Calculated properties

Within DFT-LDA, Mg3IrO6 (R-3) (-1% biaxial strain in the (0001) plane) is found to have a density of states within about 0.4 eV of the Fermi energy of 0.610 states/eV per atom.

Within DFT-LDA, Ni3Te4 (C2/m) is found to have a density of states within about 0.2 eV of the Fermi energy of 0.568 states/eV per atom.

K3BrI2 (Imm2) was studied in PET-OMAD-S (machine-learned potential), where its lowest Γ-point phonon frequency excluding acoustic modes (imaginary reported as negative) equals 16.32 cm^-1.

Within HSE06+D3, C10H18 (P2_1/c) (at 0.5 GPa) is found to have a computed min. direct gap of 7.636 eV.

Within MACE-MPA-0 (machine-learned potential), Ba4La4Sb3As (Amm2) is found to have a heat of formation of -0.89 eV atom⁻¹.

Ba2IrPdIn4 (Amm2) was studied in r²SCAN, where its calculated density equals 8.005 g/cc, its average nearest-neighbor distance equals 2.886 Å, its lattice parameter a equals 8.048 Å, its unit-cell parameter b equals 4.548 Å and its average distance from the Pd site to its 9 nearest neighbors equals 3.021 Å.

Within MACE-MPA-0 (machine-learned potential), Pd12Ag3Sn (P4/mmm) is found to have a volume of 16.2 A^3/atom.

LaBiS (P4/nmm) was studied in vdW-DF-C09 (remark: doubtful), where its density of states within about 0.4 eV of the Fermi energy equals 0.226 states/eV per atom.

Within MS-PBEl, Ca3GeO (Imma) (uniaxial [010] strain of +2.25%) is found to have a computed min. direct gap of 0.250 eV. When unstrained Ca3GeO (Imma) is measured, the band gap is 0.8 eV (powder, diffuse reflectance).

FeSi-type RuSi (under biaxial strain of +1.5% in the (111) plane, other dimensions fixed) was studied in HISS, where its computed min. direct gap equals 1.086 eV. Experiment gives unstrained RuSi (P213) a band gap of 0.26 eV (electrical transport).

Within r²SCAN, R-Nb2O5 (under biaxial strain of +1% in the (010) plane) is found to have a harmonic mean of the directional hole effective masses of 1.946 m₀, a strain energy per atom of 2.082 meV/atom and an average in-plane normal stress (+ tensile, − compressive) of 2.630 GPa.

Rb2K2AgAuAs2 (Pm) was studied in GGA-PBEsol, where its electron band mass equals 0.36 m₀.

ZrTi3O8 (Pm) (+2.4% uniaxial strain along [010]) was studied in HSE, where its computed band gap equals 4.11 eV.

Within SG4, Ga4Al2As3Bi3 (P3m1) is found to have a c44 of 22.40 GPa, a Poisson's ratio (Voigt–Reuss–Hill average) of 0.305, a vL (polycrystal) of 3.736 km/s, a vt (polycrystal) of 1.979 km/s and a Debye temperature ΘD from the average sound velocity of 219.7 K.

WMo4 (C2/m) was studied in GAM, where its density of states within about 0.2 eV of the Fermi energy equals 0.564 states/eV per atom.

Within r2SCAN+D3(BJ)-ATM, AuBiTe (C2/c) (+0.8% biaxial strain in the (001) plane) is found to have a strain energy per atom of 0.971 meV/atom and an average in-plane normal stress (+ tensile, − compressive) of 0.662 GPa.

Within GGA-PBEsol, Hf3Ti3Ni4Zn2 (I4/mmm) (I4/mmm-ordered, unlike-pair fraction 100%) is found to have a density of states within about 0.4 eV of the Fermi energy of 1.135 states/eV per atom.

Within SevenNet-l3i5 (machine-learned potential), ScInAlN3 (P3m1) is found to have a lowest Γ-point phonon frequency excluding acoustic modes (imaginary reported as negative) of 58.18 cm^-1.

Within rVV10, Sn3Se4 (P21/c) is found to have a bulk modulus B of 35 GPa.

Sc4Si3GeO14 (R-3m) was studied in evGW@r2SCAN, where its computed min. direct gap equals 7.387 eV and its median energy of optical transitions equals 13.52 eV.

TiSn3S4Se4 (Pm) (+1.5% uniaxial strain along [010]) was studied in r2SCAN+rVV10, where its maximum first-shell bond length around titanium equals 2.662 Å and its average transverse strain equals -0.412 %.

Within LAK, MoRuCo (P63/mmc) (remark: doubtful: the average over energy may be far from the value at the Fermi level itself, and can even change the other way) is found to have a density of states within about 0.2 eV of the Fermi energy of 0.539 states/eV per atom.

Ruddlesden-Popper Sr2TiO4 (under biaxial strain of +0.5% in the (001) plane) was studied in GGA-PBEsol, where its lattice parameter a equals 3.895 Å, its cell length c equals 12.48 Å, its calculated density equals 5.035 g/cc, its average nearest-neighbor distance equals 2.101 Å, its minimum first-shell distance around Ti equals 1.948 Å and its maximum first-shell bond length around titanium equals 1.978 Å. Experimentally, unstrained Sr2TiO4 (I4/mmm) has a density of 4.7 g/cm³. Experimentally, unstrained Sr2TiO4 (K2NiF4 type, I4/mmm) has a = 3.88, c = 12.6 Å (X-ray diffraction).

B3AlN4 (Amm2) was studied in GGA-PBEsol, where its volume equals 7.0 A^3/atom.